DFT results

orthorhombic ordered Rb0.5Li0.5TaO3 (space group Amm2), -3% biaxial strain in the (001) plane by mBJ → computed minimum vertical band gap 4.502 eV
tetragonal silica (space group I4/mmm) by HSE06@PBE → computed minimum vertical band gap 7.059 eV; vs measured: SiO2 (P42/mnm): optical gap 8.75 eV (single crystal, 290 K, optical absorption threshold)
Pb2SnTiO6 (space group Imm2) by DFT-PBEsol → computed minimum vertical band gap 2.587 eV
ordered Sn0.5Ge0.5Se, free-standing 2D crystal, +1.2% biaxial strain in its plane by hybrid DFT (HSE06) (remark: doubtful: the k-points may have missed a band edge, or a crossing of bands) → computed minimum vertical band gap 1.783 eV
hexagonal ordered W0.5Mo0.5O2 (space group P-6m2) by HSE06@PBE → computed minimum vertical band gap 2.048 eV
monoclinic ordered Sn1.5Ge0.5SiN4 (space group Pm), +3% biaxial strain in the (001) plane by DFT-PBE → computed minimum vertical band gap 1.399 eV
rhombohedral Mg2TiSiO6 (space group R3), -0.8% biaxial strain in the (10-10) plane by DFT (r2SCAN) → computed minimum vertical band gap 3.984 eV
CuPt-ordered Ga0.5Al0.5As (space group R3m), +3% uniaxial strain along [1-100], other dimensions held by HSE06@PBE → computed minimum vertical band gap 0.990 eV
Zn2As2O7 (space group C2/m) by DFT (r2SCAN) → computed minimum vertical band gap 2.941 eV
cubic magnesium orthosilicate (space group Fd-3m) by WC → computed minimum vertical band gap 4.955 eV; vs measured: Mg2SiO4 (forsterite, Pnma): band gap 8.8 eV (298 K, approximate value)
orthorhombic ordered Hf0.5Zr0.25Ti0.25O2 (space group Cmm2), -2% uniaxial strain along [100] by DFT-PBE → computed minimum vertical band gap 2.518 eV
orthorhombic titanium dioxide (space group Pnma) by DFT-PBE → computed minimum vertical band gap 3.147 eV; vs measured: TiO2 (anatase, I41/amd): smallest direct gap 3.98 eV (experiment quoted from earlier work)
rhombohedral MoSTe (space group R3m) by PBE+D3(BJ) → computed minimum vertical band gap 1.512 eV
orthorhombic germanium diselenide (space group Fdd2) by DFT (LDA) → computed minimum vertical band gap 1.305 eV; vs measured: GeSe2 (P21/c): band gap 2.5 eV (crystalline)
tetragonal YSi2TaO8 (space group I-4m2), +4.5% shear strain between [001] and [110] by DFT (LDA) → computed minimum vertical band gap 3.551 eV
orthorhombic ordered Sn2.25Ge0.75O4 (space group C222) by PBE0 → computed minimum vertical band gap 2.966 eV
Ba2YInSe5 (space group Cmc21), -0.5% biaxial strain in the (001) plane by HSE06@PBE → computed minimum vertical band gap 2.029 eV; vs measured: unstrained Ba2YInSe5 (Cmc21): band gap 2.31 eV (powder, diffuse reflectance)
TaVMoO8 (space group Cm), -2% uniaxial strain along [001] by r2SCAN+rVV10 → computed minimum vertical band gap 1.926 eV
orthorhombic ordered Ba0.5Sr0.5TiO3 (space group Amm2), +1.2% biaxial strain in the (001) plane by hybrid DFT (HSE06) → computed minimum vertical band gap 3.781 eV; vs measured: Ba0.5Sr0.5TiO3 (alloy, Pm-3m): smallest direct gap 3.96 eV (film, optical transmittance)
w-boron nitride (space group P6_3mc), +1% uniaxial strain along [11-20] by GW (G₀W₀@PBE) → computed minimum vertical band gap 10.11 eV; vs measured: BN (hexagonal (layered), P63/mmc): smallest direct gap 6.42 eV (film, 300 K, photocurrent excitation spectroscopy)
tetragonal zircon BiVO4 (space group I41/amd), at 3 GPa by hybrid DFT (HSE06) → computed minimum vertical band gap 3.529 eV
trigonal K2PdC2 (space group P-3m1) by hybrid DFT (HSE06) → computed minimum vertical band gap 2.285 eV; vs measured: smallest direct gap 2.55 eV (powder, diffuse reflectance)
ScGe2SbS5 (space group P3m1) by hybrid DFT (HSE06) → computed minimum vertical band gap 1.103 eV
CdZn3S2Se2 (space group R3m), +2.4% biaxial strain in the (11-20) plane, other dimensions held by hybrid DFT (HSE06) → computed minimum vertical band gap 2.094 eV